First-principles data

At the PET-OMat-S (machine-learned potential) level, Ti$_2$CN in P$\bar{3}$m1 shows a cell volume per atom of 9.9 Å^3/atom.
At the DFT-PBEsol level, VTiCN in R3m shows a cell volume per atom of 9.1 Å^3/atom.
According to SCAN, Ba2MoWO8 in I-4 has a cell volume per atom of 16.7 Å^3/atom.
According to DFT-PBEsol, Al2AsP in P-4m2 has a cell volume per atom of 21.6 Å^3/atom.
According to DFT-PBE, Sr$_4$PdPb in Pmn2$_1$ has a cell volume per atom of 37.3 Å^3/atom.
At the DFT-PBE level, Ga$_2$Al$_3$As$_2$Sb$_2$P in Cm shows a cell volume per atom of 25.5 Å^3/atom.
According to DFT-PBE, Heusler TiFe$_2$Sn has a cell volume per atom of 14.0 Å^3/atom. Measurements on it find a volume of 13.96 Å³/atom (diffraction).
According to PET-OMat-S (machine-learned potential), CuS2 in Pa-3 has a cell volume per atom of 16.3 Å^3/atom. Experimentally, it has a volume of 16.17 Å³/atom (diffraction).
At the DFT-PBEsol level, rock-salt SnSb shows a cell volume per atom of 28.2 Å^3/atom. As measured, SnSb (Fm-3m) has a volume of 28.79 Å³/atom (diffraction).
According to DFT (LDA), zinc-blende CdS has a cell volume per atom of 23.7 Å^3/atom. Measurements on it find a volume of 24.81 Å³/atom (diffraction).
At the DFT-PBE level, CrMnTe$_2$ in P4/mmm shows a cell volume per atom of 23.4 Å^3/atom.
According to DFT (LDA), AlSb in F-43m has a cell volume per atom of 28.4 Å^3/atom. In experiments on it, the volume is 28.86 Å³/atom (diffraction).
According to MACE-MPA-0 (machine-learned potential), VWN$_2$ in Imm2 has a cell volume per atom of 9.4 Å^3/atom.
At the MACE-MPA-0 (machine-learned potential) level, beta′-AuZn shows a cell volume per atom of 16.2 Å^3/atom. When it is measured, the volume is 15.48 Å³/atom (diffraction).
According to SevenNet-0+D3(BJ) (machine-learned potential), Li$_2$TaNbO$_6$ in R3 has a cell volume per atom of 10.7 Å^3/atom.
According to PET-MAD-S 1.6 (machine-learned potential), FeAsCl in Pmn2$_1$ has a cell volume per atom of 16.5 Å^3/atom.
According to PET-OMat-S (machine-learned potential), K3TeH in Pm-3m has a cell volume per atom of 31.3 Å^3/atom.
At the PET-OMat-S (machine-learned potential) level, Mg$_3$Al$_2$Cd$_2$ in Cm shows a cell volume per atom of 20.7 Å^3/atom.
According to PET-MAD-S 1.6+D3(BJ) (machine-learned potential), InGaO$_2$ in R3m has a cell volume per atom of 14.7 Å^3/atom.
At the DFT-PBEsol level, Na2BaCdSb2 in Pmc21 shows a cell volume per atom of 30.4 Å^3/atom.
At the GFN1-xTB (tight binding) level, cubic InN shows a cell volume per atom of 17.4 Å^3/atom. In experiments on InN (P63mc), the volume is 15.39 Å³/atom (diffraction).
According to r2SCAN+D3(BJ), TaNb$_3$S$_8$ in P$\bar{3}$m1 has a cell volume per atom of 19.4 Å^3/atom.
At the DFT-PBEsol level, MnP-type PtGe in Pnma shows a cell volume per atom of 16.2 Å^3/atom. Measurements on it find a volume of 16.14 Å³/atom (diffraction).
At the DFT (r2SCAN) level, Ta$_2$WMo$_3$C$_3$N$_3$ in P31m shows a cell volume per atom of 10.4 Å^3/atom.